DFT results

crystal & symmetry & system & functional & remark & result & measured \\
\hline
tetragonal WPt$_4$ & I4/m, No. 87 & - & r²SCAN & - & electronic DOS in a window of about ±0.2 eV centered on the Fermi energy 0.810 states/eV per atom & - \\
tetragonal ErTiSi & P4/nmm, No. 129 & +1.6% (110) biaxial strain & GGA-PBEsol & - & maximum local spin moment 2.578 μ_B; mean biaxial stress (tension positive) 2.337 GPa & unstrained ErTiSi (P4/nmm): ordered moment 8.4 μB (for Er, 2 K, neutron powder diffraction) \\
monoclinic ordered In$_{0.75}$Ga$_{0.25}$Te$_{0.75}$Se$_{0.25}$ & Cm, No. 8 & - & DFT-LDA & - & electronic DOS in a window of about ±0.2 eV centered on the Fermi energy 0.418 states/eV per atom & - \\
Ge2S3Te & - & sheet, +0.8% biaxial strain in its plane & GGA-PBEsol & doubtful & work function 5.31 eV & - \\
triclinic C$_{10}$H$_8$Br$_2$Cl$_2$N$_2$Pt & P$\bar{1}$, No. 2 & at p = 1 GPa & r2SCAN+D3(BJ) & - & volume per atom 12.1 Å³/atom & C10H8Br2Cl2N2Pt (P-1) at ambient pressure: volume 13.07 Å³/atom (150 K, diffraction) \\
tetragonal ZrNiGe$_4$ & P4/mmm, No. 123 & -1% (001) biaxial strain & r²SCAN & - & volume per atom 17.5 Å³/atom & - \\
orthorhombic TaCr$_5$ & Cmmm, No. 65 & - & r²SCAN & - & electronic DOS in a window of about ±0.2 eV centered on the Fermi energy 0.564 states/eV per atom & - \\
trigonal HfVS$_2$Se$_2$ & P$\bar{3}$m1, No. 164 & - & rVV10 & - & volume per atom 22.0 Å³/atom & - \\
Y2MnPt3Si4 & P-4m2 & - & SevenNet-0 (machine-learned potential) & - & G$_{VRH}$ 27.75 GPa; polycrystalline Young's modulus (Hill) 77.69 GPa; C$_{11}$ 159.6 GPa; C$_{12}$ 109.1 GPa; C$_{13}$ 116.4 GPa; C$_{33}$ 163.0 GPa & - \\
monoclinic C$_4$H$_{10}$F$_4$GeS$_2$ & P2$_1$/c, No. 14 & at p = 4.5 GPa & HISS & - & computed E$_g$ 6.60 eV & - \\
rhombohedral CdZn$_3$SnO$_6$ & R3m, No. 160 & [1$\bar{1}$00]–[0001] shear strain: +6.75% & BEEF-vdW & - & ΔE vs. the undeformed cell 6.219 meV per atom; tangential stress 2.195 GPa & - \\
TaNbCo3Al3 & P4mm & - & MACE-MPA-0 (machine-learned potential) & - & enthalpy of formation -0.27 eV per atom & - \\
monoclinic LiAg$_2$VS$_3$Se & Cm, No. 8 & - & GGA-PBEsol & doubtful & direction-averaged optical dielectric constant 5.122; n$_{avg}$ (long-wavelength limit, mean over directions) 2.263 & - \\
trigonal Al$_3$B$_3$N$_4$P$_2$ & P3m1, No. 156 & - & rev-vdW-DF2 & - & enthalpy of formation -0.66 eV per atom & - \\
orthorhombic YFeCo & Imma, No. 74 & - & GAM & doubtful: it includes the strain energy of another functional's geometry & enthalpy of formation 0.02 eV per atom & - \\
tetragonal Mn$_4$NiIr$_3$ & I4/mmm, No. 139 & - & MACE-MPA-0 (machine-learned potential) & - & G$_{VRH}$ 75.80 GPa; polycrystalline Young's modulus (Hill) 203.0 GPa; C$_{11}$ 374.8 GPa; C$_{12}$ 67.14 GPa; C$_{13}$ 192.9 GPa; C$_{33}$ 235.2 GPa & - \\